We ran DFT-PBEsol on PbZnSeTe (P3m1) and found that its density is 6.054 g/cm³, its mean distance to the nearest neighbour is 2.622 Å, its lattice constant a is 4.315 Å, its lattice constant c is 8.149 Å and its mean distance from the Pb site to its 4 nearest neighbours is 3.000 Å.
When TaWS2Se2 (P3m1) (-4.5% biaxial strain in the (0001) plane) is calculated with PBE+D3(BJ), the density of states within about 0.2 eV of the Fermi level is 0.526 states/eV per atom, the energy relative to the unstrained cell is 67.24 meV/atom and the mean in-plane stress, positive in tension is -13.03 GPa.
We ran PET-OMat-S (machine-learned potential) on Mn5Co3N2 (No. 25) (+1.2% shear deformation between [010] and [100]) and found that its energy relative to the unstrained cell is 0.300 meV/atom and its shear stress is 0.763 GPa.
We ran DFT-PBEsol on KPb2PCl2 (P-6m2) (remark: without LO-TO splitting) and found that its top optical phonon is 235 cm-1.
We ran rigid-ion Morse (force field) on SrTiO3 (P63/mmc) (+1% uniaxial strain along [1-100]) and found that its volume is 13 Å³/atom. In experiments on unstrained SrTiO3 (Pm-3m), the volume is 11.85 Å³/atom (diffraction).
We ran DFT-PBEsol on a sheet of Ge2SSe3 (remark: doubtful: it includes the strain energy of another functional's geometry) and found that its energy of formation is -0.2 eV/atom.
When Sn (elemental tin) (No. 194) ((11-20) in-plane biaxial strain of -0.8%) is calculated with vdW-DF-cx, the volume is 36 Å³/atom. As measured, unstrained Sn (I41/amd) has a volume of 27.05 Å³/atom (diffraction).
We ran DFT (LDA) on a sheet of BiSbTe3 (uniaxial strain εyy = -1.5%, y in-plane and ⊥ shortest lattice vector) and found that its theoretical smallest direct gap is 0.889 eV.
We ran PET-OMat-S (machine-learned potential) on GeSi5N8 (No. 166) and found that its energy of formation is -0.8 eV/atom.
When rock salt rubidium bromide (uniaxial strain ε = -3% along [001]) is calculated with DFT-PBEsol, the mean electron mass is 0.36 m_e.
When δ2-molybdenum mononitride (uniaxial strain ε = +1.5% along [0001]) is calculated with DFT (LDA), the volume is 10 Å³/atom. Experiment gives unstrained MoN (P63mc) a volume of 10.01 Å³/atom (diffraction).
We ran DFT-PBE on NbZrCN (No. 123) (under 4 GPa pressure) and found that its theoretical band gap is 0.0 eV.
We ran DFT (LDA) on TiCo (No. 129) and found that its net moment is 0.4 μB/atom.
We ran DFT-PBE on α-BiB3O6 (C2) (-2.4% uniaxial strain along [001]) (remark: doubtful: it relaxed to a cell whose proportions differ from the given one's by over 8%) and found that its lowest optical phonon at the zone centre (negative if imaginary) is 108.8 cm⁻¹, its mean electronic relative permittivity is 3.382 and its long-wavelength refractive index (mean over directions) is 1.839. In experiments on unstrained BiB3O6 (C2), the refractive index is 1.784 (single crystal, at 1064 nm, middle principal value, 298 K). In experiments on unstrained BiB3O6 (monoclinic, C2), the electronic permittivity is 3.3 (single crystal, along c, 300 K, polarized IR reflectivity).
We ran DFT-PBEsol on TaGe (No. 216) and found that its volume is 24 Å³/atom.
When Ce3In (No. 221) ((110) in-plane biaxial strain of +0.75%) is calculated with PET-OMat-S (machine-learned potential), the energy relative to the unstrained cell is 0.982 meV/atom and the mean in-plane stress, positive in tension is 0.722 GPa.
When δ-dinickel silicide ((001) in-plane biaxial strain of +1.5%) is calculated with DFT-PBEsol, the volume is 11 Å³/atom. Experiment gives unstrained Ni2Si (Pnma) a volume of 10.92 Å³/atom (diffraction).
When Co2NiGe6 (No. 164) (under 3 GPa pressure) is calculated with DFT (LDA), the density of states within about 0.2 eV of the Fermi level is 0.282 states/eV per atom.
We ran DFT-PBE on Ga2NAs (No. 156) and found that its density of states within about 0.2 eV of the Fermi level is 0.134 states/eV per atom.
We ran DFT-r2SCAN on TiN (P63/mmc) and found that its energy of formation is -1.7 eV/atom. Experimentally, TiN (rock-salt (B1), Fm-3m) has a formation enthalpy of -338 kJ/mol, or -1.75 eV/atom (293 K).
When PbCaZr2O6 (No. 121) is calculated with HSE06@PBE, the theoretical smallest direct gap is 4.549 eV.
When AgAu2In (No. 216) (with the lattice vectors of AgCu2In) is calculated with DFT-PBEsol, the density of states within about 0.2 eV of the Fermi level is 0.230 states/eV per atom and the mean Fermi velocity is 14.66 10⁵ m/s.
When YSc2InN4 (No. 160) ((0001) in-plane biaxial strain of +0.75%) is calculated with DFT-PBE, the mean electron mass is 0.43 m_e.
We ran GW (G₀W₀@PBE) on galena (lead sulphide) (+2.4% shear deformation between [001] and [110]) and found that its theoretical smallest direct gap is 0.766 eV. Experiment gives unstrained PbS (rocksalt, Fm-3m) a smallest direct gap of 0.41 eV (300 K, direct).
We ran DFT-PBEsol on Cd3SSeTe (Imm2) (on the lattice of Hg3SSeTe) and found that its hole mass (harmonic mean over directions) is 0.136 m_e.
We ran PW91 on SrCaTiSnO6 (No. 47) and found that its energy of formation is -2.7 eV/atom.
When TaSi5C6 (No. 156) ((11-20) in-plane biaxial strain of -1.6%) is calculated with DFT-r2SCAN, the volume is 11 Å³/atom.
When β-niobium subnitride is calculated with DFT-PBE, the volume is 14 Å³/atom.
We ran PET-OMat-S (machine-learned potential) on PtNi4 (No. 166) (+2% equibiaxial strain in (0001), other strain components zero) and found that its energy relative to the unstrained cell is 14.57 meV/atom and its mean in-plane stress, positive in tension is 9.187 GPa.
We ran DFT (LDA) on Au2PdIn (No. 123) and found that its density of states within about 0.2 eV of the Fermi level is 0.404 states/eV per atom and its mean Fermi velocity is 7.352 10⁵ m/s.
We ran DFT-PBE on Ta2O5 (tantalum(V) oxide) (No. 59) ((001) in-plane biaxial strain of -1%) and found that its lattice constant a is 3.831 Å, its lattice constant b is 12.99 Å, its lattice constant c is 3.930 Å, its density is 7.502 g/cm³, its mean distance to the nearest neighbour is 1.901 Å and its shortest distance from Ta to its first shell of neighbours is 1.857 Å. As measured, unstrained Ta2O5 (phase not stated) has a density of 8.2 g/cm³ (printed as specific gravity).
When InGa5P6 (No. 156) is calculated with GFN1-xTB (tight binding), the volume is 23 Å³/atom.